Simulation summary

SevenNet-l3i5 (machine-learned potential) predicts that NiIr5 in Cmmm has an arithmetic mean of the Voigt and Reuss shear moduli of 111.6 GPa, a Young's modulus E in the Hill approximation of 299.9 GPa, a Poisson's ratio (Voigt–Reuss–Hill average) of 0.344, a polycrystalline P-wave velocity of 4.820 km s⁻¹, a polycrystalline shear wave velocity of 2.353 km s⁻¹ and an elastic-constant Debye temperature TD of 326.5 K.
r²SCAN+D3(BJ)+SOC predicts that ScI3 (scandium(III) iodide) in P6_3/m (starting from the P63 structure) has an average volume per atom of 41.9 A^3/atom.
PET-OMat-S (machine-learned potential) gives WTiSiC3 in P3m1 a lowest Γ-point phonon frequency excluding acoustic modes (imaginary reported as negative) of 76.31 cm^-1.
PET-OMat-S (machine-learned potential) gives Mg3Co2 in P-3m1 an average volume per atom of 17.3 A^3/atom.
MACE-MPA-0 (machine-learned potential) gives Ga6AuCa in P4/mmm (-3% biaxial strain parallel to (001)) an average volume per atom of 20.1 A^3/atom.
WC predicts that Mo2Ga2C in P63/mmc (remark: doubtful: it includes the strain energy of another functional's geometry) has an E_f of -0.21 eV atom⁻¹.
PBEsol+DMFT predicts that CuV3 in Cmmm has a largest long-lived d-shell local moment in the paramagnetic state of 0.243 μB, an instantaneous d-shell moment (maximum over sites) of 1.919 μB and a m*/m_band of 1.276.
DFT (LDA) predicts that VP4 (vanadium tetraphosphide) in C2/c has a calculated band-gap energy of 0.00 eV.
SCAN+rVV10 gives Al6MnSr in P4/mmm a calculated band-gap energy of 0.00 eV.
MS0 gives Ta2WNbTe8 in Pmm2 (remark: doubtful: it includes the strain energy of another functional's geometry) an E_f of -0.27 eV atom⁻¹.
PET-OMAD-S (machine-learned potential) gives GaAuSe2 in C2/m (in the AuAlSe2 lattice) an arithmetic mean of the Voigt and Reuss shear moduli of 15.41 GPa, a Young's modulus E in the Hill approximation of 43.07 GPa, a Poisson's ratio (Voigt–Reuss–Hill average) of 0.397, a polycrystalline P-wave velocity of 3.394 km s⁻¹, a polycrystalline shear wave velocity of 1.401 km s⁻¹ and an elastic-constant Debye temperature TD of 167.3 K.
PBEsol+SOC gives Zn4CoMn5 in P4/mmm a calculated band-gap energy of 0.00 eV.
DFT-PBEsol gives TaLuMg2O6 in R3 an E_f of -3.09 eV atom⁻¹.
DFT-PBEsol gives elpasolite SmNaCs2Cl6 an a-axis length of 10.75 Å, a theoretical density of 3.488 g/cm^3, a mean NN distance of 2.892 Å, a shortest Cl nearest-neighbour distance of 2.658 Å and a distance from chlorine to the furthest atom in its first coordination sphere of 2.716 Å. In experiments on SmNaCs2Cl6 (Fm-3m), a = 10.834 Å (X-ray powder diffraction).
DFT-HSE06 predicts that Pb3SrPo4 in Pm-3m has a Poisson's ratio (Voigt–Reuss–Hill average) of 0.267, a polycrystalline P-wave velocity of 2.795 km s⁻¹, a polycrystalline shear wave velocity of 1.577 km s⁻¹ and an elastic-constant Debye temperature TD of 156.0 K.
PET-OMat-S (machine-learned potential) gives Mo2Ti4NbTa in P-4m2 an average volume per atom of 16.9 A^3/atom.
r²SCAN-L predicts that Mo3Cr4 in C2/m has a calculated band-gap energy of 0.00 eV.
DFT-r2SCAN gives Ga5InAg in P4/mmm (-2.4% biaxial strain parallel to (110)) an a-axis length of 4.122 Å, a lattice parameter c of 8.108 Å, a theoretical density of 6.902 g/cm^3, a mean NN distance of 2.832 Å, a shortest Ag nearest-neighbour distance of 2.817 Å and a distance from silver to the furthest atom in its first coordination sphere of 3.008 Å.
DFT-r2SCAN gives CsLiSe in Cmcm a hole eff. mass (directional harmonic avg.) of 1.360 m_0.
G0W0+BSE gives BaSnF6 (barium hexafluorostannate) in Fm-3m (-1.6% biaxial strain parallel to (111)) a binding energy of the first direct exciton of 3.316 eV, an energy of the first bright exciton of 7.901 eV and a n at 589 nm including e–h interaction of 1.357.
DFT-HSE06 predicts that MgBa2S2Br2 in I4/mmm has a calculated band-gap energy of 3.45 eV.
BEEF-vdW predicts that IrPtCo3Al5 in P4mm (remark: doubtful) has an electronic density of states near the Fermi level (within about 0.2 eV) of 0.412 states/eV per atom.
DFT-HSE06 gives GaAlS2Te in Cc a theoretical density of 3.692 g/cm^3 and a mean NN distance of 2.340 Å.
DFT-PBEsol predicts that CrLiKO4 in I-4 (+2% biaxial strain parallel to (001)) (remark: doubtful) has a hole eff. mass (directional harmonic avg.) of 6.426 m_0.